Task: estimate the vdW-DF2 result for AuH$_{4}$WNS$_{4}$ (space group I-4, #82).
Answer: calculated direct band gap 1.619 eV

Q: What does HSE06 give for Hg$_{3}$Zn$_{2}$Te$_{5}$ (space group I-4m2, #119) (ε_[001] = +1.2%, uniaxial)?
A: The calculated direct band gap is 0.625 eV, the ΔE vs. the undeformed cell is 0.473 meV/atom and the σ (uniaxial, tension positive) is 0.389 GPa.

In experiments on unstrained AlPO4 (P3121), the volume is 12.89 Å³/atom (diffraction).
Task: estimate the HSE06 result for aluminum orthophosphate (AlPO$_{4}$) (space group P2$_{1}$, #4) (-1.2% isotropic strain within the (001) plane).
Answer: volume per atom 15.7 A^3/atom

Experiment gives unstrained BiVO4 (I41/amd) a highest zone-centre phonon of 858 cm⁻¹ (Raman).
Task: estimate the r²SCAN result for tetragonal zircon BiVO4 (space group I41/amd) (+0.75% biaxial strain in the (001) plane) (remark: without LO-TO splitting).
Answer: highest phonon wavenumber at q = 0 (without LO–TO splitting) 870 1/cm

Q: What does PBEsol give for Ba2ZrTaO6 (space group Fm-3m) (on the lattice of Ba2TiTaO6)?
A: The room-temperature resistivity is 11.9 micro-ohm cm.

Q: What does r²SCAN+rVV10 give for CdPb$_{2}$I$_{6}$ (space group C2/m, #12) (cell parameters taken from MgPb$_{2}$I$_{6}$) (remark: without LO-TO splitting)?
A: The highest phonon wavenumber at q = 0 (without LO–TO splitting) is 123 1/cm.

Task: estimate the r²SCAN result for CdHfN2 (space group R-3m) (-0.8% biaxial strain in the (0001) plane).
Answer: volume per atom 12.5 A^3/atom

Q: What does HSE06 give for Co$_{3}$Si (space group Fm-3m, #225)?
A: The magnetization M is 1.14 μ_B/atom.

Task: estimate the LDA result for ReVS3Se (space group P3m1).
Answer: heat of formation -0.74 eV atom⁻¹

Task: estimate the r²SCAN result for CdGePBi (space group I2$_{1}$2$_{1}$2$_{1}$, #24) (remark: without LO-TO splitting).
Answer: highest phonon wavenumber at q = 0 (without LO–TO splitting) 318 1/cm

Q: What does MACE-MPA-0 (machine-learned potential) give for Ba$_{3}$GaO$_{5}$ (space group I4/mcm, #140)?
A: The Voigt–Reuss–Hill shear modulus is 20.46 GPa, the Young's modulus E in the Hill approximation is 55.30 GPa, the elastic tensor component C$_{11}$ is 85.91 GPa, the elastic tensor component C$_{12}$ is 50.70 GPa, the elastic tensor component C$_{13}$ is 46.93 GPa and the elastic tensor component C$_{33}$ is 96.42 GPa.

Q: What does LDA give for Be$_{4}$Se$_{3}$O (space group P-43m, #215)?
A: The hole conductivity effective mass (directional harmonic mean) is 0.456 mₑ, the Voigt–Reuss–Hill shear modulus is 69.22 GPa, the Young's modulus E in the Hill approximation is 169.7 GPa, the max. Γ phonon freq. (computed cell) is 655.1 1/cm, the mixing energy relative to BeSe and BeO in the F-43m structure is 257.9 meV/atom and the polycrystalline Poisson's ratio ν (Hill average) is 0.226.